{"formula": "Y₂CS", "sg": "P6₃/mmc", "xc": "HSE06", "calculated VBM–CBM gap [eV]": 0.7}
{"formula": "Sn₂Pb₃Se₂Te₃", "sg": "R3m", "xc": "revPBE0", "mean atomic volume [Å³ per atom]": 32}
{"formula": "CdI2-type silicon(IV) sulfide", "case": "uniaxially strained by -1% along [11-20]", "xc": "r²SCAN+D3(BJ)", "mean atomic volume [Å³ per atom]": 18, "expt.": "unstrained SiS2 (I-42d): volume 21.34 Å³/atom (diffraction)"}
{"formula": "CaMg₅As₄", "sg": "P-3m1", "xc": "r²SCAN", "mean atomic volume [Å³ per atom]": 22}
{"formula": "Fe₃CoNi₂Zn₂N₂", "sg": "Fmmm", "xc": "GGA-PBEsol", "Poisson's ratio (Hill)": 0.294, "polycrystalline longitudinal elastic wave velocity v_l [km s⁻¹]": 6.110, "v_t (polycrystal) [km s⁻¹]": 3.298, "Debye temperature derived from elastic moduli [K]": 504.6}
{"formula": "ZrPd2Ag", "sg": "I4/mmm", "xc": "r²SCAN+SOC", "mean atomic volume [Å³ per atom]": 17}
{"formula": "HfAuMg₂", "sg": "F-43m", "xc": "vdW-DF3-opt2", "incompressibility [GPa]": 91}
{"formula": "Li₂InGaO₄", "sg": "I-4", "xc": "r²SCAN", "remark": "without LO-TO splitting", "highest Γ-point phonon frequency [cm^-1]": 662}
{"formula": "SrGdZn2Ga2", "sg": "P-3m1", "xc": "PET-OMat-S (machine-learned potential)", "softest optical mode frequency at q = 0 (negative if unstable) [cm^-1]": 75.23}
{"formula": "TaCoNi", "sg": "Imma", "xc": "LDA", "near-Fermi-level density of states (DOS, window half-width ≈ 0.4 eV) [states/eV per atom]": 1.236}
{"formula": "SnTaNbS₅O", "sg": "Cm", "xc": "HSE06", "calculated VBM–CBM gap [eV]": 0.7}
{"formula": "CuTi2As3", "sg": "P-4m2", "xc": "r²SCAN", "near-Fermi-level density of states (DOS, window half-width ≈ 0.2 eV) [states/eV per atom]": 0.499}
{"formula": "FeNi₃Al₄", "sg": "P4/mmm", "xc": "SOGGA", "mean atomic volume [Å³ per atom]": 12}
{"formula": "MgTiNi₂", "sg": "Fm-3m", "xc": "SCAN", "formation energy [eV atom⁻¹]": -0.3}
{"formula": "TiPd₂Cd", "sg": "P4/mmm", "xc": "vdW-DF-cx", "mean atomic volume [Å³ per atom]": 16}
{"formula": "MoAu₆Zn", "sg": "P4/mmm", "xc": "MACE-MPA-0 (machine-learned potential)", "remark": "without LO-TO splitting", "highest Γ-point phonon frequency [cm^-1]": 144}